First-principles data

- BeZnSiGeAs$_4$ (P1): SevenNet-0+D3(BJ) (machine-learned potential) incompressibility 65 GPa
- HgB2C8N8 (P-3m1): HSE06+D3 a 7.831 angstrom, c 5.966 angstrom, mass density 2.255 g cm⁻³, ⟨d$_{NN}$⟩ 1.259 angstrom, shortest bond length from C to its first coordination sphere 1.149 angstrom, longest C–neighbour distance in the first coordination sphere 1.153 angstrom [measured: a = 7.817, c = 6.017 Å]
- Y$_2$Pt$_4$ZnGa$_3$ (P$\bar{4}$m2), -3.6% uniaxial deformation along [110]: DFT (r2SCAN) average transverse strain 1.214 %
- HgZn3STe3 (R3m): hybrid DFT (HSE06) formation energy -0.53 eV per atom
- BaZnPb2 (I4/mmm), +1.5% uniaxial strain along [110]: hybrid DFT (HSE06) calculated E$_g$ 0.00 eV
- TaMoRh$_8$ (Cmmm): DFT-PBEsol cell volume per atom 14.0 Å^3/atom
- PdNi$_6$Cu$_2$In$_3$ (P3m1): DFT-PBEsol density of states N(E) averaged over approximately E$_F$ ± 0.4 eV 0.849 states/eV per atom
- HfAgSi2 (P4/nmm), on the lattice of HfCuSi2: hybrid DFT (HSE06) (remark: doubtful: the k-mesh, or the interpolation on it, may be too coarse) density of states N(E) averaged over approximately E$_F$ ± 0.2 eV 0.351 states/eV per atom
- HfPd$_7$ (Fm$\bar{3}$m), pressure: 3 GPa: DFT (r2SCAN) incompressibility 206 GPa
- NaCl-type SnAs: DFT-PBEsol mass density 6.888 g cm⁻³, ⟨d$_{NN}$⟩ 2.858 angstrom, a 5.716 angstrom, mean distance between the tin site and the 6 closest atoms 2.858 angstrom [measured: a = 5.725 Å (rock salt)]
- LaSc$_3$As$_4$Se$_4$ (Pm), constrained to the LaSc$_3$As$_4$Te$_4$ lattice: hybrid DFT (HSE06) calculated smallest direct gap 0.687 eV
- MgSnO$_2$ (I4mm): r2SCAN+D3(BJ) cell volume per atom 16.7 Å^3/atom
- NaSbTe2 (Amm2), P1 order with 50% unlike pairs: Hartree-Fock (remark: doubtful: it includes the strain energy of another functional's geometry) total-energy difference E − E(ordered C2/c) 152.1 meV atom⁻¹
- ScGe$_3$BiTe$_6$ (R3m), pressure: 4 GPa: rev-vdW-DF2 cell volume per atom 27.0 Å^3/atom
- Ba2CuAgSb2 (P-6m2), +2% uniaxial strain along [11-20], other dimensions held: DFT (r2SCAN) strain energy 3.497 meV atom⁻¹, axial stress under uniaxial loading (tensile positive) 1.892 GPa
- Nb$_4$CrCuB$_4$ (P4/m): DFT (r2SCAN) formation energy -0.62 eV per atom
- TiLiAu (I4mm), on the lattice of TiPdAu: DFT (r2SCAN) magnetic moment 0.31 Bohr magnetons per atom
- BaCeCo2O6 (P4/mmm): rev-vdW-DF2 density of states N(E) averaged over approximately E$_F$ ± 0.2 eV 0.863 states/eV per atom, degree of spin polarisation around E$_F$ -58.47 %
- Bi-IV (Cmce), +3% uniaxial strain along [001]: hybrid DFT (HSE06) calculated E$_g$ 0.00 eV [measured: Bi (phase not stated): band gap 0.8 eV (monolayer, planar honeycomb bonded to SiC(0001), topologically nontrivial gap)]
- CdGe2ZnO4 (Cmmm): SevenNet-0 (machine-learned potential) cell volume per atom 12.9 Å^3/atom
- Ca$_2$Pd$_2$Zn (Immm): DFT-PBEsol lowest ω$_{opt}$(Γ) (< 0 if imaginary) 93.93 1/cm
- InGaN$_2$ (P$\bar{3}$m1): TASK (remark: doubtful) m$_h$* (harmonic average over directions) 0.671 m_0
- rhombohedral KNbO3 (R3m), +2% biaxial strain in the (10-10) plane, other dimensions held: DFT (LDA) calculated smallest direct gap 3.253 eV
- WTi2Si2C5 (R3m): DFT-PBEsol formation energy 0.06 eV per atom
- Fe2PdAl2B2 (Cmmm), -2.4% biaxial strain in the (001) plane: DFT-PBEsol magnetic moment 0.31 Bohr magnetons per atom
- Ba2SrY3Ag3Sn3 (Imm2), +2% biaxial strain in the (100) plane: DFT (r2SCAN) density of states N(E) averaged over approximately E$_F$ ± 0.4 eV 0.518 states/eV per atom, strain energy 4.453 meV atom⁻¹, mean in-plane stress σ$_∥$ (positive = tensile) 1.199 GPa
- RuIrCo (P3m1): DFT (LDA) magnetic moment 0.46 Bohr magnetons per atom
- Si2H4O2SSe (Pc), at 1 GPa: HSE06+D3 calculated smallest direct gap 4.552 eV, m$_h$* (harmonic average over directions) 2.514 m_0
- Cs$_8$AgAuBr$_6$ (Immm): DFT-PBEsol cell volume per atom 47.1 Å^3/atom
- TaMo$_3$S$_5$Te$_3$ (P3m1): r2SCAN+D3(BJ) mass density 6.722 g cm⁻³, ⟨d$_{NN}$⟩ 2.503 angstrom, a 3.340 angstrom, c 25.87 angstrom, mean distance between the molybdenum site and the 6 closest atoms 2.562 angstrom
- Mo$_4$Rh$_8$Co$_3$Ru (Cm): MACE-MPA-0 (machine-learned potential) formation energy -0.15 eV per atom
- Sn3Se4 (Pbam): DFT-PBEsol cell volume per atom 27.4 Å^3/atom